Computed values

W4Se5Te3 (Cm), biaxial ε∥ = +2.4%, (100) plane by rev-vdW-DF2 -> hole mass (harmonic mean over directions) 0.792 m_e
LuAu3Al7 (R-3c), +0.5% uniaxial deformation along [11-20] by r²SCAN -> lattice constant a 8.013 Å, lattice constant c 20.88 Å, density 8.166 g/cm³, mean distance to the nearest neighbour 2.629 Å, shortest distance from Lu to its first shell of neighbours 3.213 Å, longest distance from Lu to its first shell of neighbours 3.357 Å; vs experiment: unstrained LuAu3Al7 (R-3c): a = 7.991, c = 20.913 Å (diffraction)